Simulation summary

ZrCs2BrCl5 (Cm, monoclinic) by PBEsol (remark: doubtful) → electron effective mass 2.19 mₑ
AlIr2Ti (I4/mmm, tetragonal) by r2SCAN → room-temperature resistivity 31.1 μΩ·cm
Hf3MgC (Pm-3m, cubic) by PET-MAD-S 1.6 (machine-learned potential) → formation energy -0.36 eV per atom
CdCs2H4 (I4/mmm, tetragonal) by PET-MAD-S 1.6+D3(BJ) (machine-learned potential) → wavenumber of the lowest-lying optical phonon at the Brillouin zone centre (negative if imaginary) 19.60 1/cm
CuIrMg4 (I422, tetragonal) by rev-vdW-DF2 → formation energy -0.28 eV per atom
Ca3NF3 (Pm-3m, cubic) by PET-MAD-S 1.6 (machine-learned potential) → V/N 15.7 Å^3/atom
PbCd4S4Se (R3m, rhombohedral) by PBEsol → V/N 26.9 Å^3/atom
rock-salt ScP by PET-OMat-S (machine-learned potential) (remark: without LO-TO splitting) → highest optical phonon frequency at Γ 272 1/cm
Al3AgTi2 (Cmmm, orthorhombic), +0.75% (010) biaxial strain by PBEsol → DOS within ~0.2 eV of EF 0.503 states/eV per atom, total energy per atom referenced to zero strain 1.170 meV atom⁻¹, mean biaxial stress (tension positive) 1.526 GPa
ordered MoSSe0.5Te0.5 (Cm, monoclinic), +1% (100) biaxial strain by PET-OMAD-S+D3(BJ) (machine-learned potential) (remark: without LO-TO splitting) → highest optical phonon frequency at Γ 425 1/cm
GaCl (C2/m, monoclinic), strained +3.6% in shear between [100] and [010] by HSE06+D3 → wavenumber of the lowest-lying optical phonon at the Brillouin zone centre (negative if imaginary) 70.22 1/cm
HfRu2Al (R-3m) by r2SCAN → DOS within ~0.4 eV of EF 0.789 states/eV per atom, largest normal-mode wavenumber at the simulation cell's Brillouin-zone center 290.9 1/cm
NiZr3O (Cmcm, orthorhombic), (001) biaxial strain, ε∥ = +2%, ε⊥ = 0 by HISS → DOS within ~0.2 eV of EF 0.452 states/eV per atom, total energy per atom referenced to zero strain 15.71 meV atom⁻¹, mean biaxial stress (tension positive) 7.615 GPa
Ta2NbRu6Pt3 (C2/m), at 4 GPa by HSE06 → DOS within ~0.4 eV of EF 0.466 states/eV per atom
ZnNi7 (Fm-3m, cubic) by optB88-vdW → formation energy -0.07 eV per atom
Sr2SeH2 (P-3m1, trigonal) by BEEF-vdW → Debye temperature from elastic constants 297.2 K
MoGe (Cmcm, orthorhombic) by r2SCAN → λep 0.394, 300 K electron mean free path 5.347 nm
Ga2RhRu (P4/mmm, tetragonal) by PET-OMat-S (machine-learned potential) → c44 80.24 GPa, polycrystalline Poisson's ratio ν (Hill average) 0.307, aggregate compressional wave velocity VP 5.417 km/s, S-wave velocity of the polycrystalline material 2.856 km/s, Debye temperature from elastic constants 395.4 K
AgRb2CsF4 (Imm2, orthorhombic) by r²SCAN+D3(BJ) → V/N 21.4 Å^3/atom
Bi3Al5Se3 (Pmm2, orthorhombic) by PBEsol+D3(BJ) → formation energy -0.17 eV per atom
TaTi5N6 (P-3m1, trigonal) by r2SCAN → density 7.210 g/cm3, mean NN distance 2.125 angstrom, lattice parameter a 3.007 angstrom, unit-cell parameter c 14.84 angstrom, avg. NN distance at the Ta site (6 neighbors) 2.182 angstrom
Mg3N2 (P6_3/mmc, hexagonal) by HSE12 → calculated minimum vertical band gap 2.956 eV; vs lab value: Mg3N2 (anti-bixbyite, Ia-3): band gap = 2.8 eV
Rb2ZnO2 (I4/mmm) by PBEsol → formation energy -1.31 eV per atom
H4ZnO2Br2 (C2/m, monoclinic) by PBEsol → V/N 15.0 Å^3/atom; vs lab value: H4ZnO2Br2 (Immm): volume = 15.95 Å³/atom (diffraction)